PbAl₂SnO₆ (space group Fm3̄m, no. 225) / PBEsol / volume 10.4 Å³/atom
MgCu₂TiO₄ (space group C2/m, no. 12), +1% biaxial strain in the (100) plane / PET-MAD-S 1.6 (machine-learned potential) / volume 11.5 Å³/atom
Sc₃GaN₄ (space group Pm3̄m, no. 221) / MACE-MPA-0 (machine-learned potential) / volume 11.2 Å³/atom
Ga6PAs2Sb3 (space group Pm), +0.75% uniaxial strain along [001] / PET-MAD-S 1.6 (machine-learned potential) / volume 25.3 Å³/atom
HfTi₃O₈ (space group C2/m, no. 12), +3% biaxial strain in the (100) plane / PBEsol / volume 11.1 Å³/atom
PtPd₂Cd (space group C2/m, no. 12), +2.25% biaxial strain in the (100) plane / PBEsol / volume 16.0 Å³/atom
SnSi₄Ge₅ (space group I4̄m2, no. 119), +3% biaxial strain in the (001) plane / GFN1-xTB (tight binding) / volume 24.6 Å³/atom
lithium hexafluoromanganate(IV) (space group P3̄1c, no. 163), +4.5% uniaxial strain along [0001] / PBE / volume 11.2 Å³/atom; vs expt.: unstrained Li2MnF6 (P-3m1): volume 10.44 Å³/atom (diffraction)
Ti₃C₂Si MAX phase / r²SCAN / volume 12.0 Å³/atom; vs expt.: volume 11.89 Å³/atom (diffraction)
SnPb₃Se₂Te₂ (space group Pm, no. 6) / rVV10 / volume 33.2 Å³/atom
ScZn₂Se₃F (space group P6̄m2, no. 187), at 4 GPa / PBEsol / volume 16.4 Å³/atom
AlBNP (space group P6̄m2, no. 187) / rVV10 / volume 16.2 Å³/atom
CoAgCu (space group P3m1, no. 156) / EAM (force field) / volume 13.7 Å³/atom
SiPbN₂F₂ (space group Cmmm, no. 65), at 7.5 GPa / PBEsol / volume 11.2 Å³/atom
cubic perovskite lead hafnate, started as Pm-3m / PBEsol / volume 14.0 Å³/atom; vs expt.: PbHfO3 (Pbam): volume 14.10 Å³/atom (100 K, diffraction)
WMo₃ (space group P4/mmm, no. 123) / MACE-MPA-0 (machine-learned potential) / volume 15.8 Å³/atom
Sr₂Zr₂OSe₅ (space group Amm2, no. 38), at 1.5 GPa / SevenNet-l3i5+D3(BJ) (machine-learned potential) / volume 24.4 Å³/atom
CaAgGaSb₂ (space group P3m1, no. 156), -0.5% biaxial strain in the (10-10) plane / SevenNet-0 (machine-learned potential) / volume 27.7 Å³/atom
aluminum fluoride (space group Pm3̄m, no. 221), +1% biaxial strain in the (001) plane / r²SCAN / volume 11.8 Å³/atom; vs expt.: unstrained AlF3 (R-3c): volume 10.90 Å³/atom (diffraction)
GaAlP2 (space group Pmc21) / MACE-MPA-0 (machine-learned potential) / volume 20.9 Å³/atom
YSc2InN4 (space group Cccm) / PBEsol / volume 12.3 Å³/atom
In₄As₃N (space group P4̄3m, no. 215) / LAK / volume 25.9 Å³/atom
wurtzite aluminum nitride, -1.6% biaxial strain in the (10-10) plane / r2SCAN+D3(BJ) / volume 10.1 Å³/atom; vs expt.: unstrained AlN (P63mc): volume 10.43 Å³/atom (diffraction)
Ni₃Fe (space group R3̄m, no. 166), -1.2% uniaxial strain along [0001] / PBEsol / volume 10.5 Å³/atom; vs expt.: unstrained Ni3Fe (Pm-3m): volume 11.14 Å³/atom (diffraction)
CuPt-ordered In₂PAs (space group R3m, no. 160) / PET-MAD-S 1.6+D3(BJ) (machine-learned potential) / volume 26.6 Å³/atom
HfSnSi₂O₈ (space group I4̄m2, no. 119) / MACE-MPA-0 (machine-learned potential) / volume 11.0 Å³/atom
Ga₂AlSb₃ (space group Imm2, no. 44), at 3 GPa / PBE+D3(BJ) / volume 27.8 Å³/atom
PtTa₄C₄Sn (space group P3m1, no. 156), at 4.5 GPa / LAK / volume 15.9 Å³/atom
InAlP2 (space group P-4m2) / PET-OMat-S (machine-learned potential) / volume 23.4 Å³/atom
BST50 (space group Fm3̄m, no. 225), +0.75% uniaxial strain along [111] / rigid-ion Morse (force field) / volume 12.5 Å³/atom
Cs2PbSnI6 (space group P4/mmm) / r2SCAN+rVV10 / volume 48.4 Å³/atom
CdZnSeTe (space group P3m1, no. 156), +2.4% uniaxial strain along [11-20] / PBEsol / volume 28.3 Å³/atom